According to r²SCAN, SrPt4Ag [F-43m, no. 216] has a volume of 18.5 Å³/atom. According to GGA-PBEsol, Pt3Cu [P6_3/mmc, no. 194] has a volume of 14.2 Å³/atom. At the HSE level, D022 TaNi3 ((100) in-plane biaxial strain of +2.4%, no out-of-plane cell relaxation) shows a calculated energy gap of 0.00 eV. At the r²SCAN+rVV10 level, alpha-V2O5 [Pmmn] (+3% biaxial strain in the (100) plane, other dimensions held) shows a strain energy per atom of 11.95 meV atom⁻¹ and a mean in-plane stress σ_∥ (positive = tensile) of 4.760 GPa. At the CAM-B3LYP level, Ba2AgAuO4 [C2/m, no. 12] shows a volume of 18.1 Å³/atom. At the HISS level, Cu3AsS4 [P-43m, no. 215] ([110] axis strained uniaxially by +1%) shows a volume of 18.3 Å³/atom. In experiments on unstrained Cu3AsS4 (Pmn21), the volume is 18.27 Å³/atom (diffraction). According to r²SCAN, rutile-type tantalum(IV) oxide has a volume of 11.7 Å³/atom. Measurements on TaO2 (I41/a) find a volume of 11.31 Å³/atom (diffraction). According to PET-OMAD-S (machine-learned potential), LaInZnSn [Pmmm, no. 47] has a volume of 24.2 Å³/atom. According to r²SCAN+rVV10, ZrMoS4 [Pmmn, no. 59] has a formation energy per atom of -1.24 eV/atom. According to GGA-PBEsol, SrCu2SiS4 [I-42m] (remark: without LO-TO splitting) has a highest-frequency Γ mode without LO–TO splitting of 515 cm⁻¹. At the PET-OMat-S (machine-learned potential) level, CaZr2Ir2 [I4/mmm] (remark: without LO-TO splitting) shows a highest-frequency Γ mode without LO–TO splitting of 230 cm⁻¹. According to BLYP, Sc2HfIr2 [P-3m1, no. 164] (ε = +2.25% along [11-20], all other strain components zero) has a DOS within ~0.2 eV of E_F of 0.632 states/eV per atom, a strain energy per atom of 6.386 meV atom⁻¹ and a σ_uniaxial (tensile > 0) of 4.236 GPa. According to HISS, strontium acetylide [C2/c, no. 15] (constrained to the BaC2 lattice) has a calculated direct gap E_g,dir of 4.909 eV. At the HISS level, YCoAl2 [Cmcm, no. 63] ([100] axis strained uniaxially by +1.5%) shows a volume of 17.4 Å³/atom. At the HSE level, elemental silicon [P2_1/m, no. 11] (at 8 GPa) shows a calculated direct gap E_g,dir of 0.733 eV. As measured, Si (phase not stated) at ambient pressure has a smallest direct gap of 3.4 eV (4 K). At the GGA-PBEsol level, In2Al2As3N [Amm2] shows a DOS within ~0.2 eV of E_F of 0.129 states/eV per atom.